Simulation summary

copper nickel tungsten oxide CuNiWO4 in Cmcm | PBE+U | formation energy -1.31 eV per atom
ZnSn2GeO4 in Cm | LDA | mean electron effective mass 0.44 electron masses
tungsten sulfide WS2 in P42/mnm | PBEsol (remark: without LO-TO splitting) | highest zone-center phonon frequency 491 cm⁻¹ [lab value: WS2 (P63/mmc): highest zone-centre phonon = 438.3 cm⁻¹ (powder, 300 K, infrared reflectance)]
SnSi4C5 in P3m1, (0001)-plane biaxial strain: -2.4% | WC | calculated band gap 0.29 eV
scandium yttrium oxide ScYO3 in R32 | r2SCAN (remark: doubtful) | mean electron effective mass 2.53 electron masses
Mn-Fe-Co-Ni compound MnFeCo2Ni4 in Pmm2, +2% uniaxial deformation along [100] | LDA | density of states within about 0.2 eV of the Fermi level 1.135 states/eV per atom | spin polarisation near the Fermi level -8.36 % | largest spin moment on one atom 2.797 μB
gold copper indium antimonide Au2Cu2InSb in I4mm | PBE | volume 19.0 Å³ per atom
silver vanadium oxide AgVO3 in Fd-3m | PET-MAD-S 1.6+D3(BJ) (machine-learned potential) | bulk modulus 153 GPa